Calculated properties

[revPBE] cubic calcium metasilicate perovskite in Pm-3m, No. 221: volume = 9.6 Å^3/atom; vs measured: CaSiO3 (P-1): volume = 13.26 Å³/atom (diffraction)
[DFT-LDA] CaCo2O4 in Cmcm, -0.75% biaxial strain in the (001) plane: volume = 8.9 Å^3/atom
[DFT (PBE)] copper antimony ditelluride in R3m, No. 160, at 4 GPa: volume = 24.5 Å^3/atom
[vdW-DF2] ordered Mg0.5Hg0.5I2 in P-4m2, No. 115: volume = 43.6 Å^3/atom
[SevenNet-l3i5 (machine-learned potential)] Sc2MgO4 in R3m, at 10 GPa: volume = 11.7 Å^3/atom
[PET-MAD-S 1.6 (machine-learned potential)] PbSiCSn in P3m1, No. 156: volume = 21.4 Å^3/atom
[DFT (PBEsol)] Ni3Cd3Te4 in Pm, -0.8% biaxial strain in the (010) plane: volume = 21.9 Å^3/atom
[DFT-LDA] Na3BS3 in C2/c: volume = 19.2 Å^3/atom; vs measured: volume = 20.90 Å³/atom (diffraction)
[DFT (PBE)] TaNbCo3Ga in P-6m2, No. 187, -2.4% uniaxial strain along [0001]: volume = 13.2 Å^3/atom
[EAM (force field)] η2-AlCu, +1.2% biaxial strain in the (001) plane: volume = 13.6 Å^3/atom; vs measured: unstrained AlCu (C2/m): volume = 14.03 Å³/atom (diffraction)
[r2SCAN meta-GGA] rock salt calcium selenide: volume = 26.2 Å^3/atom
[PET-MAD-S 1.6+D3(BJ) (machine-learned potential)] Bi2Sb2Se3Te3 in Pm, No. 6, -1% biaxial strain in the (001) plane: volume = 30.7 Å^3/atom